MACE-MPA-0 (machine-learned potential) predicts that Ga4Al3As7 [No. 8] (Cm atomic arrangement with 48% mixed pairs) (remark: without LO-TO splitting) has a highest optical phonon frequency at Γ of 333 cm⁻¹.
PET-OMat-S (machine-learned potential) gives Ga5AlN5Sb [No. 156] (remark: without LO-TO splitting) a highest optical phonon frequency at Γ of 736 cm⁻¹.
PBEsol predicts that Zn2GaAl3O8 [No. 166] (same cell size and shape as Zn2InAl3O8) (remark: without LO-TO splitting) has a highest optical phonon frequency at Γ of 681 cm⁻¹.
LDA predicts that LuYO3 [No. 156] (remark: without LO-TO splitting) has a highest optical phonon frequency at Γ of 542 cm⁻¹.
LDA gives alpha-quartz SiO2 (remark: without LO-TO splitting) a highest optical phonon frequency at Γ of 1144 cm⁻¹. Measurements on SiO2 (P3221) find a highest zone-centre phonon of 1157 cm⁻¹ (1.5 K, infrared reflectivity fit).
PBEsol gives tetragonal BaTiO3 ((100)-plane biaxial strain: +1.5%) (remark: without LO-TO splitting) a highest optical phonon frequency at Γ of 544 cm⁻¹. When unstrained BaTiO3 (P4mm) is measured, the highest zone-centre phonon is 515 cm⁻¹ (single crystal, Raman).
PBEsol gives YN [No. 225] (same cell size and shape as InN) (remark: without LO-TO splitting) a highest optical phonon frequency at Γ of 278 cm⁻¹.
PET-OMAD-S (machine-learned potential) predicts that LuGaO3 [No. 194] ((0001)-plane biaxial strain: +1%) (remark: without LO-TO splitting) has a highest optical phonon frequency at Γ of 634 cm⁻¹.
GFN1-xTB (tight binding) gives BN [F-43m] (+2% biaxial strain in the (001) plane) (remark: without LO-TO splitting) a highest optical phonon frequency at Γ of 984 cm⁻¹. In experiments on unstrained BN (zinc blende (cubic), F-43m), the highest zone-centre phonon is 1056 cm⁻¹ (Raman scattering).
PBEsol predicts that rock-salt InSb [No. 225] (under uniaxial strain of -1% in the [111] direction) (remark: without LO-TO splitting) has a highest optical phonon frequency at Γ of 111 cm⁻¹. Experimentally, unstrained InSb (zincblende, F-43m) has a highest zone-centre phonon of 179.6 cm⁻¹ (300 K, polarized micro-Raman).
SevenNet-0 (machine-learned potential) predicts that InAlO3 [No. 161] (remark: without LO-TO splitting) has a highest optical phonon frequency at Γ of 649 cm⁻¹.
MACE-MPA-0 (machine-learned potential) predicts that MnGaSe2Cl [No. 10] (remark: not the ground state; without LO-TO splitting) has a highest optical phonon frequency at Γ of 226 cm⁻¹.
r2SCAN gives columbite-type SnO2 (under uniaxial strain of -1.5% in the [100] direction) (remark: without LO-TO splitting) a highest optical phonon frequency at Γ of 747 cm⁻¹. Experimentally, unstrained SnO2 (rutile, P42/mnm) has a highest zone-centre phonon of 776 cm⁻¹ (B2g Raman).
MACE-MPA-0 (machine-learned potential) predicts that LaYAl2O6 [No. 123] (remark: without LO-TO splitting) has a highest optical phonon frequency at Γ of 739 cm⁻¹.
MACE-MPA-0 (machine-learned potential) predicts that PdNiSi [No. 156] (remark: without LO-TO splitting) has a highest optical phonon frequency at Γ of 351 cm⁻¹.
PBEsol gives Pd3Ru [No. 221] (remark: without LO-TO splitting) a highest optical phonon frequency at Γ of 226 cm⁻¹.
GFN1-xTB (tight binding) predicts that GeSi2 [Imma] (at 1.5 GPa) (remark: without LO-TO splitting) has a highest optical phonon frequency at Γ of 456 cm⁻¹.
PBEsol gives LuScO3 [R3m] (-1.5% uniaxial strain along [0001]) (remark: without LO-TO splitting) a highest optical phonon frequency at Γ of 637 cm⁻¹.
PBEsol gives PtIn2 [Fm-3m] (+1% biaxial strain in the (001) plane) (remark: without LO-TO splitting) a highest optical phonon frequency at Γ of 142 cm⁻¹.
PBEsol predicts that CsCl-type NaBr [No. 221] (remark: without LO-TO splitting) has a highest optical phonon frequency at Γ of 78 cm⁻¹. In the lab, NaBr (Fm-3m) shows a highest zone-centre phonon of 135 cm⁻¹ (film, far-infrared transmission).
PBE predicts that gamma-MgH2 ((001) biaxial strain, ε∥ = +2%, ε⊥ = 0) (remark: without LO-TO splitting) has a highest optical phonon frequency at Γ of 1402 cm⁻¹.
PET-OMat-S (machine-learned potential) gives rock-salt HfN [No. 225] ((001) biaxial strain, ε∥ = -2.4%, ε⊥ = 0) (remark: without LO-TO splitting) a highest optical phonon frequency at Γ of 545 cm⁻¹.
WC predicts that a sheet of WS2 (under an in-plane biaxial strain of +2%) (remark: without LO-TO splitting) has a highest optical phonon frequency at Γ of 426 cm⁻¹.
MACE-MPA-0 (machine-learned potential) predicts that Cu2OSe [No. 187] (remark: without LO-TO splitting) has a highest optical phonon frequency at Γ of 207 cm⁻¹.